## Zr2CN (C2/m, #12)
DFT (LDA) results
average volume per atom: 12.1 Å³ per atom

## GaAg2Li (Fm-3m, #225)
PBEsol+D3(BJ) results
remark: doubtful: it includes the strain energy of another functional's geometry
enthalpy of formation: -0.23 eV atom⁻¹

## GeSi3 (Pmn21, #31), -1.5% biaxial strain parallel to (010)
SevenNet-l3i5 (machine-learned potential) results
average volume per atom: 20.8 Å³ per atom

## B2NP (P3m1, #156)
DFT-r2SCAN results
average volume per atom: 8.8 Å³ per atom

## Pb6S3Se2Te (P4/mmm, #123), at 2 GPa
DFT-PBE results
average volume per atom: 29.0 Å³ per atom

## LiAgTaNbO6 (R3)
SevenNet-0 (machine-learned potential) results
remark: without LO-TO splitting
highest phonon wavenumber at q = 0 (without LO–TO splitting): 876 cm-1

## LaLuO3 (Pnma), at 4 GPa
PBEsol+D3 results
average volume per atom: 14.0 Å³ per atom

## NbC (P63mc)
PET-OMat-S (machine-learned potential) results
average volume per atom: 14.4 Å³ per atom
experiment: NbC (Fm-3m): volume = 11.16 Å³/atom (diffraction)

## SbNbAs2I2 (P-6m2, #187)
rSCAN results
DOS within ~0.2 eV of E_F: 0.600 states/eV per atom

## Th2BiPTe2 (P-4m2)
DFT-PBEsol results
average volume per atom: 27.7 Å³ per atom

## NaGe3P3 (Pmc21, #26), -2% biaxial strain parallel to (001)
PBE+D3 results
m_e*: 0.38 m0

## HfO2 (P-3m1, #164), [11-20]–[0001] shear strain: +3.6%
PBE+D3(BJ) results
static k value: 18.2
experiment: HfO2 (phase not stated): static permittivity = 25 (gate dielectric)